NbPtGa in #216 / PBEsol / V/N: 17.9 Å3/atom
LiLuZn in P-62m / r2SCAN / V/N: 19.9 Å3/atom
Ag<sub>3</sub>PS<sub>4</sub> in #121 / LDA / V/N: 20.4 Å3/atom; vs experiment: Ag3PS4 (Pmn21): volume = 21.32 Å³/atom (diffraction)
CuInSTe in #24 / LDA / V/N: 24.1 Å3/atom
Pb5Sn2S5Se2 in R3m / AM05 / V/N: 26.0 Å3/atom
MgGePAs in #160 / r2SCAN+SOC / V/N: 23.9 Å3/atom
TaAl<sub>2</sub> in #123 / HSE06 / V/N: 21.1 Å3/atom
Ta3AlC2 in P63/mmc / PBEsol / V/N: 13.0 Å3/atom; vs experiment: volume = 13.32 Å³/atom (293 K, diffraction)
Cu2CdSiSTe3 in Cm / HSE06 / V/N: 25.8 Å3/atom
Zn5S3SeTe in R3m, +3% biaxial strain in the (10-10) plane / r2SCAN+SOC / V/N: 22.7 Å3/atom
MgHgSeTe in #160 / PBEsol+D3(BJ) / V/N: 29.3 Å3/atom
YPt<sub>3</sub>P in #99, biaxially strained by -2% in the (001) plane / PBEsol / V/N: 16.6 Å3/atom
Sb<sub>2</sub>S<sub>2</sub>Se in #160 / LDA / V/N: 23.7 Å3/atom
Sc<sub>4</sub>N<sub>2</sub>SbTe in #187 / PBEsol / V/N: 16.5 Å3/atom
ordered Ta<sub>0.5</sub>Nb<sub>0.5</sub>W in #10 / PBEsol / V/N: 16.5 Å3/atom
Pb<sub>2</sub>SnSeTe<sub>2</sub> in #44 / r2SCAN / V/N: 32.4 Å3/atom